crystal	symmetry	system	theory	remark	result	experiment
tetragonal BiAsO4	I41/a	(110)-plane biaxial strain: -1.5%, cell clamped out of plane	PBEsol	-	static dielectric constant 25.5	-
Na2InSbIBr5	P1	-	MS2	doubtful: it includes the strain energy of another functional's geometry	Na2InSbI6–Na2InSbBr6 mixing energy (R3 endmembers as reference) 5.652 meV/atom	-
monoclinic ZnCd2PbSe4	Pm	under biaxial strain of -2.4% in the (001) plane	PBEsol	-	lowest zone-centre optic mode frequency (negative when imaginary) 17.92 cm-1	-
NbMoVCrC2	P4mm	-	MACE-MPA-0 (machine-learned potential)	-	lowest zone-centre optic mode frequency (negative when imaginary) 144.8 cm-1	-
LiSr2CuO4	P4/mmm	-	HSE03+SOC	without LO-TO splitting	ω_max(Γ) 608 cm-1	-
Y3LuB4	Cm	-0.8% biaxial strain in the (001) plane	MACE-MPA-0 (machine-learned potential)	-	lowest zone-centre optic mode frequency (negative when imaginary) 78.96 cm-1	-
rhombohedral TiHf2N2	R-3m	using the Hf2ZrN2 cell parameters	r2SCAN	-	ρ(300 K) 90.2 μΩ cm	-
tetragonal InZn2PN4	I-4	-	optB86b-vdW+U	-	mean atomic volume 11.4 Å³ per atom	-
Al2ZnO4 spinel	Fd-3m	under uniaxial strain of -2.25% in the [111] direction	r2SCAN	-	mean atomic volume 9.3 Å³ per atom	unstrained Al2ZnO4 (Fd-3m): volume 9.44 Å³/atom (diffraction)
monoclinic Ti4C3	C2/m	using the V4C3 cell parameters	PBEsol	-	average DOS within approximately ±0.2 eV of the Fermi level 0.299 states/eV per atom	-
K2Cu2SeTe	P-6m2	-	PET-MAD-S 1.6 (machine-learned potential)	without LO-TO splitting	ω_max(Γ) 214 cm-1	-
YZrCu2Ge2	P-6m2	-	HSE06	-	heat of formation -0.68 eV per atom	-